Simulation summary

hexagonal Cu6AgSi in #187 / PET-MAD-S 1.6 (machine-learned potential) / V/N: 12.3 Å³ per atom
tetragonal AgAuSc in #107, uniaxial strain ε = -1% along [110] / PBEsol (remark: without LO-TO splitting) / maximum zone-center phonon frequency (no LO-TO splitting): 224 1/cm
Hf2CS in R3m / HSE06 (remark: doubtful: it includes the strain energy of another functional's geometry) / formation enthalpy: -1.46 eV atom⁻¹
hexagonal SnY4N2S in #187 / r2SCAN+SOC / D(E) averaged from about 0.2 eV below to about 0.2 eV above EF: 0.302 states/eV per atom
O3-ScNaO2 / PBEsol / CBM effective mass: 1.11 m_e
La2NiTe in R-3m / PBEsol / Debye temperature (elastic): 177.9 K
cubic Zr3HfN in #221 / PBEsol / D(E) averaged from about 0.2 eV below to about 0.2 eV above EF: 0.824 states/eV per atom / Hill-averaged shear modulus GH: 80.35 GPa / Young's modulus (Voigt–Reuss–Hill average): 203.9 GPa / c11: 235.6 GPa / c12: 102.9 GPa / c44: 91.32 GPa
cubic Ta2Cd2O7 in #227 / r2SCAN / mass density: 8.273 g/cm³ / average nearest-neighbor distance ⟨dNN⟩: 2.045 Å / cell parameter a: 10.39 Å / avg. NN distance at the Cd site (2 neighbors): 2.250 Å [lab value: a = 10.376 Å (cubic, romeite type)]
tetragonal PdCuAs in #129, fixed RhPdAs cell / PBEsol+DMFT / largest local d moment surviving at long times in the paramagnet: 0.021 μB / maximum equal-time d-shell moment: 0.746 μB / quasi-particle mass in units of the bare band mass: 1.025
cubic Al3GaN4 in #215, +1.5% biaxial strain parallel to (001) / evGW0@r2SCAN / calculated band-gap energy: 4.87 eV [lab value: Al3GaN4 (alloy, P63mc): band gap 5.2 eV (film, doped, 295 K, photoluminescence)]
hexagonal SnZnCa in #186 / OFR2 / V/N: 22.9 Å³ per atom [lab value: volume 23.86 Å³/atom (diffraction)]
orthorhombic ZnHg3Se2Te2 in #38 / PET-OMAD-S (machine-learned potential) / V/N: 29.9 Å³ per atom
cubic AgLa2Mg in #225 / PBEsol / V/N: 28.1 Å³ per atom
monoclinic GaBiO3 in #8, -1% biaxial strain parallel to (001) / PBEsol / calculated band-gap energy: 1.98 eV
rhombohedral Cu2PtCa in #160 / PBEsol / calculated band-gap energy: 0.00 eV
orthorhombic Ti2N2O in #36 / r2SCAN / mass density: 2.838 g/cm³ / average nearest-neighbor distance ⟨dNN⟩: 1.847 Å / cell parameter a: 10.04 Å / b-axis lattice constant: 6.012 Å / lattice parameter c: 5.418 Å / Ti–neighbour distance averaged over the 4 closest atoms: 1.884 Å